Relaxed structures from a DFT study of W on Al's site in AlF3 (R-3c)

They can include metastable forms and reference structures, such as a clean host or a free molecule. Learned potentials proposed many of the starting structures, and made any amorphous part.

A periodic cell (Al15F48W, charge -4, net moment 1 μB), relaxed in HSE06 with forces of up to 0.23 eV/Å left:
64
Lattice="-4.884 -8.4593 0 -9.768 0 0 -4.884 -2.8198 -8.323" pbc="T T T"
Al -17.055 -7.012 -8.298
F -6.799 -5.63 -7.474
F -11.296 -3.377 -7.416
F -14.797 -9.926 -7.309
F -13.65 -7.549 -7.305
F -8.73 -7.339 -7.261
F -11.853 -5.792 -7.275
F -13.675 -4.143 -7.263
F -8.772 -3.743 -7.344
F -16.142 -8.065 -7.182
F -11.096 -8.047 -7.213
F -12.578 -9.9 -7.083
F -8.999 -9.805 -7.073
Al -7.068 -3.06 -6.989
Al -12.281 -4.358 -6.263
Al -14.688 -8.528 -6.231
Al -9.68 -8.456 -6.216
F -8.411 -5.448 -5.284
F -10.817 -4.636 -5.262
F -12.608 -2.861 -5.251
F -10.725 -9.553 -5.182
F -15.048 -7.112 -5.218
F -10.269 -7.133 -5.186
F -7.665 -2.854 -5.18
F -15.682 -9.562 -5.134
F -13.325 -8.835 -5.085
F -8.317 -8.76 -5.065
F -13.19 -5.383 -5.119
F -5.81 -4.591 -5.036
Al -9.668 -5.731 -4.216
Al -7.302 -1.46 -4.188
Al -4.961 -5.713 -4.133
Al -12.224 -1.491 -4.146
F -11.728 -8.48 -3.235
F -13.605 -6.776 -3.17
F -11.231 -5.957 -3.191
F -9.32 -4.259 -3.207
F -11.197 -2.624 -3.182
F -3.896 -1.913 -3.172
F -6.95 -8.653 -3.059
F -8.853 -6.759 -3.124
F -6.275 -6.258 -3.058
F -6.298 -2.526 -3.117
F -8.703 -1.845 -3.101
F -4.452 -4.369 -2.994
Al -12.184 -7.046 -2.148
Al -9.746 -2.957 -2.114
Al -4.895 -2.92 -2.085
Al -6.854 -7.406 -1.654
F -12.97 -8.237 -1.177
F -10.75 -7.413 -1.18
F -8.513 -8.158 -1.147
F -10.741 -4.073 -1.131
F -8.324 -3.361 -1.069
F -3.458 -3.203 -1.076
F -10.189 -1.665 -1.088
F -5.327 -1.49 -1.098
F -7.637 -5.782 -1.023
F -12.523 -5.657 -1.025
F -5.917 -3.891 -1.022
F -5.156 -6.389 -0.784
W -5.126 -8.3 -0.096
Al -4.987 -0.042 -0.084
Al -7.303 -4.399 0

A periodic cell (Al15F48W, charge -3, net moment 2 μB), relaxed in HSE06 with forces of up to 0.24 eV/Å left:
64
Lattice="-4.884 -8.4593 0 -9.768 0 0 -4.884 -2.8198 -8.323" pbc="T T T"
Al -12.214 -7.081 -8.266
Al -7.369 -7.09 -8.32
Al -9.86 -2.879 -8.302
F -14.293 -9.903 -7.282
F -17.849 -9.803 -7.263
F -16.02 -8.039 -7.304
F -8.752 -7.438 -7.282
F -6.994 -5.665 -7.281
F -11.831 -5.63 -7.285
F -6.629 -3.179 -7.319
F -11.214 -8.008 -7.178
F -13.65 -7.404 -7.21
F -8.915 -3.98 -7.231
F -13.697 -3.944 -7.177
F -11.229 -3.203 -7.244
Al -9.605 -9.047 -6.759
Al -14.691 -8.483 -6.239
Al -7.416 -4.26 -6.242
Al -12.302 -4.242 -6.241
F -10.854 -9.689 -5.278
F -15.758 -9.529 -5.256
F -13.304 -8.866 -5.188
F -15.11 -7.079 -5.187
F -13.267 -5.341 -5.172
F -8.335 -5.32 -5.166
F -10.832 -4.581 -5.186
F -5.943 -4.588 -5.228
F -7.861 -2.885 -5.151
F -8.554 -8.912 -5.139
F -10.209 -7.024 -5.102
F -12.669 -2.897 -5.088
Al -7.428 -9.867 -4.19
Al -4.939 -5.652 -4.158
Al -7.318 -1.435 -4.204
Al -9.768 -5.709 -4.15
F -11.747 -8.459 -3.225
F -7.014 -8.456 -3.238
F -13.599 -6.688 -3.216
F -11.202 -2.43 -3.152
F -11.183 -5.97 -3.095
F -6.331 -5.981 -3.138
F -9.404 -4.206 -3.136
F -4.516 -4.231 -3.131
F -6.341 -2.503 -3.132
F -8.733 -1.761 -3.095
F -8.719 -6.642 -3.007
F -3.904 -1.798 -3.044
Al -12.199 -7.056 -2.144
Al -4.942 -2.852 -2.063
Al -9.798 -2.807 -2.06
Al -7.224 -7.151 -1.904
F -13.244 -8.152 -1.313
F -8.527 -8.229 -1.068
F -12.431 -5.606 -1.132
F -5.992 -3.847 -1.06
F -10.845 -7.471 -1.042
F -7.813 -5.634 -0.958
F -10.826 -3.875 -1.049
F -8.384 -3.217 -1.016
F -3.526 -3.209 -1.026
F -10.269 -1.523 -0.998
F -5.413 -1.471 -1.02
F -4.9 -6.071 -0.831
W -5.315 -7.919 -0.312

A periodic cell (Al15F48W, charge -1, net moment 2 μB), relaxed in HSE06 with forces of up to 0.14 eV/Å left:
64
Lattice="-4.884 -8.4593 0 -9.768 0 0 -4.884 -2.8198 -8.323" pbc="T T T"
Al -12.23 -7.092 -8.319
F -14.288 -9.905 -7.29
F -16.099 -8.099 -7.269
F -13.662 -7.441 -7.284
F -11.829 -5.675 -7.288
F -6.938 -5.608 -7.321
F -13.716 -3.984 -7.292
F -11.268 -3.183 -7.309
F -11.215 -8.08 -7.199
F -8.748 -7.365 -7.245
F -8.863 -3.935 -7.238
F -6.54 -3.071 -7.228
F -9.264 -9.832 -7.084
Al -14.681 -8.493 -6.25
Al -12.301 -4.254 -6.286
Al -9.772 -8.43 -6.188
Al -7.394 -4.242 -6.23
F -15.705 -9.56 -5.238
F -10.82 -9.549 -5.204
F -13.265 -8.854 -5.209
F -15.076 -7.082 -5.218
F -13.271 -5.301 -5.198
F -8.35 -5.349 -5.218
F -10.819 -4.625 -5.218
F -5.955 -4.607 -5.206
F -12.671 -2.835 -5.226
F -8.366 -8.77 -5.117
F -10.199 -7.06 -5.148
F -7.813 -2.864 -5.133
Al -4.923 -5.672 -4.162
Al -12.24 -1.459 -4.177
Al -7.346 -1.419 -4.159
Al -9.726 -5.665 -4.13
F -11.736 -8.435 -3.215
F -13.561 -6.692 -3.215
F -9.317 -4.221 -3.152
F -11.202 -2.568 -3.202
F -6.922 -8.557 -3.149
F -8.704 -6.694 -3.075
F -6.303 -6.098 -3.131
F -11.155 -5.944 -3.112
F -4.535 -4.255 -3.124
F -6.342 -2.48 -3.122
F -3.889 -1.821 -3.118
F -8.764 -1.737 -3.088
Al -12.162 -7.031 -2.146
Al -9.792 -2.852 -2.107
Al -4.923 -2.852 -2.08
Al -7.154 -7.219 -1.912
F -13.145 -8.168 -1.253
F -8.445 -8.211 -1.055
F -10.782 -7.425 -1.068
F -12.493 -5.643 -1.055
F -10.793 -3.903 -1.051
F -10.369 -1.49 -1.13
F -7.704 -5.712 -0.983
F -5.961 -3.858 -1.042
F -8.389 -3.212 -1.039
F -3.493 -3.21 -1.049
F -5.355 -1.457 -1.038
F -5.048 -6.271 -0.926
W -5.17 -8.116 -0.299
Al -2.456 -4.235 -0.001
Al -4.945 -0.044 -0.002

A periodic cell (Al15F48W, charge -3, net moment 2 μB), relaxed in DD-RSH-CAM with forces of up to 0.24 eV/Å left:
64
Lattice="-4.884 -8.4593 0 -9.768 0 0 -4.884 -2.8198 -8.323" pbc="T T T"
Al -12.208 -7.097 -8.268
Al -9.873 -2.869 -8.306
F -14.44 -9.895 -7.284
F -17.861 -9.793 -7.273
F -15.991 -7.942 -7.298
F -8.712 -7.491 -7.261
F -7.122 -5.663 -7.297
F -11.956 -5.648 -7.285
F -11.198 -3.302 -7.257
F -6.522 -3.275 -7.297
F -11.132 -7.928 -7.21
F -13.59 -7.535 -7.213
F -8.852 -3.846 -7.227
F -13.659 -3.868 -7.14
Al -9.594 -9.03 -6.748
Al -14.711 -8.485 -6.241
Al -7.411 -4.261 -6.243
Al -12.298 -4.25 -6.233
F -10.923 -9.569 -5.298
F -15.832 -9.417 -5.25
F -13.387 -8.982 -5.188
F -14.993 -7.083 -5.194
F -13.317 -5.253 -5.164
F -8.404 -5.215 -5.168
F -10.882 -4.691 -5.194
F -5.996 -4.706 -5.235
F -8.605 -9.037 -5.139
F -10.087 -7.041 -5.061
F -12.534 -2.897 -5.09
F -7.733 -2.889 -5.145
Al -7.427 -9.875 -4.181
Al -4.938 -5.659 -4.16
Al -7.321 -1.426 -4.208
Al -9.764 -5.702 -4.135
F -11.862 -8.435 -3.255
F -7.16 -8.457 -3.223
F -13.548 -6.581 -3.215
F -6.281 -6.097 -3.158
F -11.135 -2.321 -3.157
F -11.129 -6.055 -3.072
F -9.518 -4.2 -3.139
F -4.647 -4.23 -3.149
F -6.266 -2.376 -3.132
F -8.663 -1.863 -3.085
F -8.668 -6.534 -2.998
F -3.83 -1.911 -3.035
Al -12.215 -7.052 -2.144
Al -4.942 -2.864 -2.066
Al -9.799 -2.812 -2.059
Al -7.23 -7.152 -1.915
F -13.299 -8.098 -1.362
F -10.922 -7.588 -1.056
F -12.352 -5.636 -1.102
F -10.918 -3.78 -1.063
F -6.059 -3.76 -1.075
F -8.576 -8.081 -1.045
F -7.7 -5.646 -0.961
F -8.461 -3.34 -1.004
F -3.591 -3.33 -1.035
F -10.147 -1.516 -1.016
F -5.265 -1.479 -1.009
F -4.888 -6.047 -0.83
W -5.283 -7.901 -0.291
Al -2.505 -4.284 -0.002

A periodic cell (Al15F48W, charge -1, net moment 2 μB), relaxed in DD-RSH-CAM:
64
Lattice="-4.884 -8.4593 0 -9.768 0 0 -4.884 -2.8198 -8.323" pbc="T T T"
Al -12.226 -7.096 -8.318
F -14.425 -9.903 -7.285
F -16.031 -7.989 -7.275
F -13.593 -7.558 -7.282
F -11.944 -5.687 -7.279
F -7.057 -5.611 -7.337
F -13.649 -3.895 -7.278
F -11.205 -3.297 -7.316
F -11.151 -7.985 -7.21
F -8.683 -7.469 -7.222
F -8.802 -3.824 -7.235
F -6.462 -3.165 -7.224
F -9.402 -9.841 -7.052
Al -12.291 -4.257 -6.277
Al -14.682 -8.491 -6.249
Al -9.78 -8.423 -6.177
Al -7.388 -4.245 -6.235
F -15.776 -9.433 -5.229
F -10.887 -9.444 -5.205
F -13.332 -8.969 -5.208
F -14.944 -7.079 -5.222
F -8.418 -5.25 -5.228
F -13.325 -5.194 -5.187
F -10.873 -4.71 -5.209
F -6.01 -4.724 -5.217
F -12.547 -2.823 -5.239
F -8.437 -8.868 -5.1
F -10.101 -7.056 -5.14
F -7.688 -2.873 -5.127
Al -4.92 -5.674 -4.164
Al -2.475 -1.454 -4.17
Al -7.346 -1.421 -4.159
Al -9.73 -5.659 -4.131
F -11.845 -8.419 -3.24
F -13.506 -6.575 -3.211
F -9.425 -4.219 -3.157
F -11.136 -2.463 -3.215
F -7.06 -8.555 -3.12
F -8.655 -6.601 -3.088
F -6.244 -6.207 -3.148
F -11.095 -6.035 -3.095
F -4.674 -4.259 -3.129
F -6.275 -2.365 -3.114
F -3.823 -1.944 -3.114
F -8.696 -1.838 -3.083
Al -12.168 -7.034 -2.15
Al -9.795 -2.855 -2.108
Al -4.924 -2.864 -2.079
Al -7.17 -7.2 -1.93
F -13.203 -8.122 -1.313
F -10.244 -1.472 -1.155
F -10.851 -7.545 -1.076
F -10.878 -3.815 -1.077
F -8.482 -8.067 -1.032
F -12.413 -5.68 -1.025
F -7.602 -5.703 -0.993
F -6.024 -3.766 -1.045
F -8.458 -3.32 -1.029
F -3.563 -3.341 -1.048
F -5.203 -1.461 -1.037
F -5.033 -6.273 -0.913
W -5.171 -8.108 -0.307
Al -2.466 -4.251 -0.005
Al -4.939 -0.042 -0.004

A periodic cell (Al15F48W, charge -2, atomic moments summing to 2.7 μB), relaxed in r2SCAN with forces of up to 0.37 eV/Å left:
64
Lattice="-4.884 -8.4593 0 -9.768 0 0 -4.884 -2.8198 -8.323" pbc="T T T"
W -14.183 -3.296 -7.851
F -14.581 -5.212 -7.543
F -9.21 -9.7 -7.362
F -14.143 -9.821 -7.297
F -16.053 -8.087 -7.284
F -11.19 -8.094 -7.3
F -13.576 -7.437 -7.28
F -8.776 -7.33 -7.295
F -11.73 -5.647 -7.306
F -8.74 -3.867 -7.273
F -7.087 -5.666 -7.234
F -11.023 -3.061 -7.211
F -6.383 -3.15 -7.106
Al -9.753 -8.452 -6.283
Al -14.615 -8.435 -6.254
Al -12.311 -4.121 -6.34
Al -7.355 -4.246 -6.191
F -15.636 -9.485 -5.224
F -10.769 -9.546 -5.246
F -13.195 -8.792 -5.198
F -8.337 -8.766 -5.186
F -10.191 -7.068 -5.188
F -15.033 -7.049 -5.194
F -8.37 -5.304 -5.176
F -10.809 -4.588 -5.228
F -13.186 -5.313 -5.145
F -5.933 -4.587 -5.141
F -12.6 -2.784 -5.083
F -7.792 -2.84 -5.119
Al -12.186 -9.857 -4.17
Al -17.063 -9.832 -4.152
Al -14.617 -5.63 -4.158
Al -9.807 -5.622 -4.168
F -11.716 -8.419 -3.187
F -6.894 -8.406 -3.175
F -6.322 -5.929 -3.176
F -11.165 -2.533 -3.241
F -13.629 -6.712 -3.079
F -8.752 -6.675 -3.112
F -11.213 -5.956 -3.11
F -9.363 -4.213 -3.14
F -4.444 -4.203 -3.118
F -6.264 -2.438 -3.132
F -8.705 -1.722 -3.122
F -3.838 -1.693 -3.069
Al -12.172 -7.058 -2.063
Al -7.258 -7.012 -2.06
Al -9.793 -2.786 -2.093
Al -4.856 -2.791 -2.079
F -10.416 -1.375 -1.343
F -8.3 -8.117 -1.062
F -10.667 -7.327 -1.075
F -5.881 -7.226 -1.097
F -7.783 -5.58 -1.071
F -10.8 -3.919 -1.08
F -5.874 -3.868 -1.067
F -8.299 -3.172 -1.144
F -3.435 -3.162 -1.064
F -12.947 -8.236 -1.045
F -12.609 -5.653 -1.016
F -5.28 -1.386 -1.03
Al -9.702 -8.42 -0.002
Al -12.203 -4.22 -0.001
Al -7.32 -4.189 -0.018
